At the r²SCAN level, Sr2ZrReO6 (space group Pmc21) shows a V/N of 13.2 Å³ per atom.

At the HSEsol level, Cs2ZrSe3 (space group Cmcm) shows a V/N of 36.5 Å³ per atom.

According to r2SCAN+rVV10, AuLuSe2 (space group Pnma) has a V/N of 25.0 Å³ per atom.

At the r²SCAN level, Rb2Na3(N3)5 (space group P-1) shows a V/N of 16.4 Å³ per atom.

According to r²SCAN, NaKO (space group P4/nmm) has a V/N of 17.4 Å³ per atom.

According to r2SCAN+rVV10, PtLu2SrO5 (space group P4212) has a V/N of 12.9 Å³ per atom.

At the r²SCAN level, Ca2Ag11Al6 (space group R-3m) shows a V/N of 18.4 Å³ per atom.

According to GGA-PBE, SnRu2S4 (space group Fd-3m) has a V/N of 19.7 Å³ per atom.

At the r²SCAN level, Cs2MnF5 (space group P4/mmm) shows a V/N of 21.7 Å³ per atom.

At the GGA-PBE level, TaZr2Te2 (space group I4/mmm) shows a V/N of 25.3 Å³ per atom.

According to r²SCAN, CoCrVO7 (space group P1) has a V/N of 12.0 Å³ per atom.

According to GGA-PBE, Bi2In6Hg (space group R-3m) has a V/N of 29.3 Å³ per atom.

At the r2SCAN+rVV10 level, Ag2Na5Cl7 (space group I4/mmm) shows a V/N of 21.3 Å³ per atom.

According to r²SCAN, TaGeAs (space group I4mm) has a V/N of 16.3 Å³ per atom.

Experiment gives USbAs (P4/nmm) a volume of 24.32 Å³/atom (diffraction). At the r²SCAN level, USbAs (space group P4/nmm) shows a V/N of 24.9 Å³ per atom.

According to r²SCAN, Gd2LuPt2 (space group C2/m) has a V/N of 24.4 Å³ per atom.

At the r2SCAN+D4 level, CuLuTe2 (space group P3m1) shows a V/N of 27.0 Å³ per atom.

When NbSnS2 (P63/mmc) is measured, the volume is 20.78 Å³/atom (diffraction). According to r²SCAN, NbSnS2 (space group P63/mmc) has a V/N of 21.2 Å³ per atom.

According to r²SCAN, K3VSnAs4 (space group P21) has a V/N of 31.8 Å³ per atom.

According to r2SCAN+U, Mg3Ni2Ga2O8 (space group C2/m) has a V/N of 9.7 Å³ per atom.

At the r2SCAN+rVV10 level, In2NaKTe4 (space group I-4) shows a V/N of 37.4 Å³ per atom.

At the GGA-PBE level, ZnCaSbF (space group P4/nmm) shows a V/N of 20.5 Å³ per atom.

When MgTe (P63mc) is measured, the volume is 33.00 Å³/atom (diffraction). At the GGA-PBE level, wurtzite MgTe shows a V/N of 34.5 Å³ per atom.

In experiments on ScAuSi (P-6m2), the volume is 17.42 Å³/atom (diffraction). At the r²SCAN level, ScAuSi (space group F-43m) shows a V/N of 19.4 Å³ per atom.

According to r2SCAN+rVV10, Ga2Fe2S5 (space group P63/mmc) has a V/N of 18.8 Å³ per atom.

At the r2SCAN+D4 level, NH4Se2Cl3 (space group P-1) shows a V/N of 18.4 Å³ per atom.

At the r2SCAN+rVV10 level, WNBr3 (space group P21/m) shows a V/N of 28.1 Å³ per atom.

As measured, CeOCl (P4/nmm) has a volume of 19.08 Å³/atom (diffraction). According to r2SCAN+rVV10, CeOCl (space group P4/nmm) has a V/N of 18.7 Å³ per atom.

According to GGA-PBE, KF·2H2O (space group Pmc21) has a V/N of 12.1 Å³ per atom.

According to r²SCAN, KAu2Bi (space group P63/mmc) (no spin) has a V/N of 30.8 Å³ per atom.

At the HSE level, WOsLiO6 (space group R3) shows a V/N of 11.1 Å³ per atom.

At the r²SCAN level, Ru4B5P (space group P-6m2) shows a V/N of 10.0 Å³ per atom.